DFT results

1. WVZr2Te8, nanosheet: HSE06 (remark: not the ground state) theoretical energy gap 0.00 eV
2. 3C-SiC, under uniaxial strain of +2.4% in the [001] direction, other dimensions fixed: EDIP (force field) (remark: without LO-TO splitting) ω_max(Γ) 1095 cm⁻¹ [experiment: unstrained SiC (3C (zinc blende), F-43m): highest zone-centre phonon = 797.5 cm⁻¹ (292 K, FTIR reflectance)]
3. ZnMnTe2 [Pnnm, orthorhombic]: LDA cell volume per atom 20.4 Å³/atom
4. ordered GeS0.25Se0.75 [P-1, triclinic]: LDA mh* (harmonic average over directions) 1.203 m₀
5. Ga3AlP2As2 [Amm2], +2.4% uniaxial strain along [010], other dimensions held: PET-OMat-S+D3(BJ) (machine-learned potential) E_strain 5.428 meV atom⁻¹, longitudinal stress in uniaxial tension (+) or compression (−) 3.239 GPa
6. Al6P5As [P3m1], +1% biaxial strain in the (0001) plane: WC theoretical Eg^dir 2.147 eV
7. NbTa2C3 [C2/m, monoclinic], chemically ordered, C2/m: PET-OMat-S (machine-learned potential) B0 306 GPa
8. Ta2Nb2WGe5 [R-3m]: PET-OMat-S (machine-learned potential) cell volume per atom 18.1 Å³/atom
9. LiYS2 [R-3m]: PET-OMat-S (machine-learned potential) cell volume per atom 20.4 Å³/atom
10. Sn2Au3Ni3 [R3m, rhombohedral], pressure: 20 GPa: LDA density of states N(E) averaged over approximately EF ± 0.2 eV 0.427 states/eV per atom
11. PbZrBa2O6 [P4/mmm, tetragonal]: r2SCAN cell volume per atom 15.3 Å³/atom
12. TaRbCs2O8 [I-42m, tetragonal], +3% isotropic strain within the (001) plane: PW91 CBM effective mass 1.22 m₀
13. ReMoNb2SeS7, nanosheet, in-plane εxx = εyy = +3%: r2SCAN (remark: doubtful) E_vac − EF 5.65 eV
14. 2H-SnS2 [P-3m1, trigonal], -0.5% strain applied along the [1-100] axis: r2SCAN+D3(BJ) cell volume per atom 22.9 Å³/atom
15. Ta2VN3 [P-6]: vdW-DF-cx formation enthalpy -1.49 eV/atom
16. In7N2P3As2 [Imm2, orthorhombic]: PET-OMat-S (machine-learned potential) formation enthalpy -0.04 eV/atom